Crystal & Space group & System & lab value & Functional & Result \\
\hline
Ti2Al3Pt3 & R-3m, rhombohedral & 1/1 SL & - & r2SCAN+SOC & mean atomic volume 15.1 Å³ per atom \\
La2Ir2AlGa2 & Cm, monoclinic & - & - & HSE06 & calculated band-gap energy 0.00 eV \\
FrKAg2Te2 & P-3m1 & - & - & HSE06 & enthalpy of formation -0.76 eV atom⁻¹ \\
LaScZr2P4 & P2/m, monoclinic & 1/1 SL & - & HSE06 & DOS within ~0.4 eV of EF 0.311 states/eV per atom \\
ordered Mg0.5Zn0.5S0.25Se0.75 & Fmm2, orthorhombic & 3/3 SL & - & HSE06 & mean atomic volume 23.7 Å³ per atom \\
V6PdPt & Pm-3, cubic & 1/1 SL & - & PBEsol & mean atomic volume 13.4 Å³ per atom \\
BaEuZn4Si3Ge & Cm & 2 + 2 superlattice & - & HSE06 & DOS within ~0.4 eV of EF 0.153 states/eV per atom; spin polarization near the Fermi level 9.79 %; maximum site-projected spin moment 6.973 Bohr magnetons \\
Fe3AlSiGe & P4/mmm, tetragonal & 1/1 SL & - & PET-OMat-S (machine-learned potential) & arithmetic mean of the Voigt and Reuss shear moduli 101.2 GPa; isotropic Young's modulus in the Voigt–Reuss–Hill (VRH) scheme 259.0 GPa; C11 338.5 GPa; C12 130.8 GPa; C13 121.6 GPa; C33 338.8 GPa \\
Fe3Ge & Pm-3n, cubic & - & Fe3Ge (P63/mmc): volume 12.21 Å³/atom (diffraction) & LDA & mean atomic volume 11.1 Å³ per atom \\
chalcopyrite ZnSnAs2 & I-42d, tetragonal & - & formation enthalpy -58.6 kJ/mol & r2SCAN & enthalpy of formation -0.27 eV atom⁻¹ \\
ordered Hf0.5Zr0.5NiGe2 & P4mm, tetragonal & - & - & r2SCAN & cell parameter a 3.795 Å; lattice constant c 8.872 Å; calculated density 8.805 g/cc; average nearest-neighbor distance 2.557 Å; avg. distance from Ge to its 4 NNs 2.525 Å \\
HfZrTiAlN & Pmma, orthorhombic & 2/2 SL & - & PBEsol & mean atomic volume 15.7 Å³ per atom \\